Computed values

Task: estimate the MS-PBEl result for Pb4S3Te (space group C2/m, #12) (under uniaxial strain of +1.5% in the [100] direction, other dimensions fixed).
Answer: calculated lowest direct band-gap energy E_dir 0.721 eV

Q: What does optB86b-vdW give for InAl3P2SbAs (space group Cm, #8) ((100) in-plane biaxial strain of -1%)?
A: The calculated lowest direct band-gap energy E_dir is 0.911 eV.

Q: What does TPSSh give for Ag2InAlS2TeSe (space group P1, #1)?
A: The calculated lowest direct band-gap energy E_dir is 1.532 eV.

Task: estimate the mTASK result for CsNa2TaSe3O (space group Cm, #8) (under an applied pressure of 1 GPa).
Answer: calculated lowest direct band-gap energy E_dir 3.900 eV

Q: What does SOGGA11-X give for CS2 (space group Pa-3, #205) (+1.6% equibiaxial strain in (001), other strain components zero)?
A: The calculated lowest direct band-gap energy E_dir is 6.213 eV.

Q: What does HLE16 give for BaBi2ZrO6 (space group R3, #146)?
A: The calculated lowest direct band-gap energy E_dir is 4.078 eV.

Task: estimate the HSE06 result for Ba3Sn2O7 (space group Cmmm, #65) ((100) in-plane biaxial strain of -0.8%).
Answer: calculated lowest direct band-gap energy E_dir 3.665 eV

Q: What does HSE06 give for Ca3PClBr2 (space group P4/mmm, #123)?
A: The calculated lowest direct band-gap energy E_dir is 2.612 eV and the hole eff. mass (directional harmonic avg.) is 0.455 m₀.

Task: estimate the HSE06 result for KYHfTiO6 (space group F-43m, #216) (under an applied pressure of 4 GPa).
Answer: calculated lowest direct band-gap energy E_dir 3.854 eV and hole eff. mass (directional harmonic avg.) 1.126 m₀

Q: What does r2SCAN give for Cs2ThCl6 (space group Fm-3m, #225)?
A: The calculated lowest direct band-gap energy E_dir is 5.347 eV.

Task: estimate the SOGGA11-X result for Na3PSe4 (space group Pmn2_1, #31) (at the lattice parameters of Ag3PSe4).
Answer: calculated lowest direct band-gap energy E_dir 4.114 eV

Task: estimate the PBE0 result for C7H13ClN2O5 (space group P2_1/c, #14) (applied [001]–[010] shear of +3.6%) (remark: doubtful: the cell may not be fully relaxed).
Answer: calculated lowest direct band-gap energy E_dir 6.909 eV

Task: estimate the r2SCAN result for ZrTi3Pt4In2Sb2 (space group C2, #5) (at the lattice parameters of ZrTi3Ni4In2Sb2).
Answer: calculated lowest direct band-gap energy E_dir 1.126 eV

Measurements on N2 (Pa-3) find an optical gap of 8.5 eV (film, 6 K, VUV absorption).
Q: What does GW (G0W0 from HSE06) give for gamma-N?
A: The calculated lowest direct band-gap energy E_dir is 13.96 eV.

Task: estimate the r2SCAN result for C8H2F4O4 (space group C2/m, #12) (under an applied pressure of 4.5 GPa).
Answer: calculated lowest direct band-gap energy E_dir 4.387 eV

Task: estimate the HSE06 result for Sr4Sb2O (space group I4mm).
Answer: calculated lowest direct band-gap energy E_dir 1.722 eV and hole eff. mass (directional harmonic avg.) 0.301 m₀

Q: What does PBEsol give for black orthorhombic CsPbI3?
A: The calculated lowest direct band-gap energy E_dir is 2.418 eV.

Q: What does M06-HF give for GaInPAs (space group Pmm2, #25)?
A: The calculated lowest direct band-gap energy E_dir is 5.711 eV.

Task: estimate the DSH result for C14H8N2Se3 (space group Pca2_1, #29) (under an applied pressure of 4 GPa) (remark: doubtful: differences from other cells or methods may come from unequal k-meshes, smearings or other settings).
Answer: calculated lowest direct band-gap energy E_dir 2.344 eV

Task: estimate the HSE06+D3 result for C2ZnN2 (space group I-42d, #122) (under an applied pressure of 8 GPa).
Answer: calculated lowest direct band-gap energy E_dir 6.561 eV

Task: estimate the r2SCAN result for InGa4AlN6 (space group P3, #143) (-1.5% [0001] uniaxial strain).
Answer: calculated lowest direct band-gap energy E_dir 2.220 eV

Task: estimate the HSE06+D3 result for C8H10N2O6 (space group P1, #1) (under an applied pressure of 1.5 GPa).
Answer: calculated lowest direct band-gap energy E_dir 4.505 eV

Task: estimate the SCAN0 result for AsSe (space group P21/c) (-2% uniaxial strain along [010]).
Answer: calculated lowest direct band-gap energy E_dir 2.894 eV

Q: What does B3LYP give for S (space group P3_221, #154) ((11-20) in-plane biaxial strain of +3%)?
A: The calculated lowest direct band-gap energy E_dir is 3.523 eV.